Computed values

crystal, space group, case, method, volume per atom [Å^3/atom], measured
monoclinic FePtCo2Pd8, Pm, -, PBEsol, 14, -
tetragonal HfIr, P4/mmm, -, SevenNet-l3i5 (machine-learned potential), 18, -
rhombohedral RbCsKCu3P2, R-3m, superlattice with a 2 + 2 repeat, HSE06, 27, -
monoclinic AgCuAl2Se2Te2, C2, -, r2SCAN, 26, -
triclinic Cd3Zn3SeSTe4, P1, superlattice with a 2 + 2 repeat, PET-MAD-S 1.6 (machine-learned potential), 29, -
rhombohedral Hg4SrBi2, R-3m, -, PBEsol, 29, -
Zr8TeSe2S, P2/m, 2 + 2 superlattice, PBEsol, 21, -
orthorhombic ScRuGa, Imma, -, r²SCAN+rVV10, 16, -
tetragonal bismuth antimonate, I41/a, -, PBEsol, 14, "BiSbO4 (C2/c): volume = 12.86 Å³/atom (293 K, diffraction)"
trigonal Ba2Sr2Pt2AuZn, P3m1, superlattice with a 4 + 4 repeat, PBEsol, 35, -
trigonal LaScPd2Ga2, P-3m1, -, PET-OMAD-S (machine-learned potential), 20, -
tetragonal BaLu2O2, I4/mmm, -, SOGGA, 26, -
TaNbMo2C2, P3m1, -, PBEsol, 13, -
tetragonal ZrNb2Cd, P42/mmc, -, HSE06, 19, -
orthorhombic Mn3Co, Pmmn, -, MEAM (force field), 12, -
orthorhombic CsAuHgSe2, Cmme, -, HSE06, 33, -
TaMoRhCu5, Cm, 2 + 2 superlattice, PET-OMat-S (machine-learned potential), 13, -
cubic Cs2SnGeI6, Fm-3m, superlattice with a 1 + 1 repeat, PBEsol, 43, -
orthorhombic LaYIr2As2, Pmm2, superlattice with a 2 + 2 repeat, MS0, 21, -
monoclinic HfZrGe2, P21/m, superlattice with a 4 + 4 repeat, r2SCAN, 18, -
trigonal Bi2Se2ICl, P3m1, superlattice with a 1 + 1 repeat, LDA, 30, -
rhombohedral Rh2AlIn, R-3m, superlattice with a 4 + 4 repeat, MACE-MPA-0 (machine-learned potential), 15, -
tetragonal ZnIn2GeAs2P2, P-421m, superlattice with a 2 + 2 repeat, r2SCAN, 24, -
cubic AuZn2, Fm-3m, -, optPBE-vdW, 19, -